DFT results

- hexagonal LaCl3 (P63/m), neutral O interstitial, 24-atom cell: rev-vdW-DF2 calculated width of the largest electronic gap close to E_F 3.252 eV, calculated gap between the highest occupied and lowest unoccupied levels 3.252 eV [measured: undoped LaCl3 (P63/m): band gap 7.0 eV]
- monoclinic Ga₃AsP₂ (P2₁), Si replacing Ga (Si_Ga) (site 2 of 3), on 1 of 12 sublattice sites: DFT (PBEsol) (remark: doubtful) ΔE_sub 1.12 eV